DFT results

With DFT (LDA), we obtain for AlBNP (P-6m2) (on the lattice of GaBNP) an electron effective mass m* of 0.20 m_e. With rigid-ion Morse (force field), we obtain for ScAlO3 (R-3c, rhombohedral) (under 20 GPa pressure) an atomic volume of 9.0 A^3/atom. As measured, ScAlO3 (Pnma) at ambient pressure has a volume of 9.30 Å³/atom (293 K, diffraction). With DFT-PBE, we obtain for MgFeO3 (R-3) (+2% biaxial strain in the (0001) plane, other dimensions held) a magnetic moment of 0.40 μB/atom. Calculations on PtRu2GaAl2 (Cmmm, orthorhombic) (constrained to the PtNi2GaAl2 lattice) with DFT-PBE yield a density of states at the Fermi level of 0.213 states/eV per atom.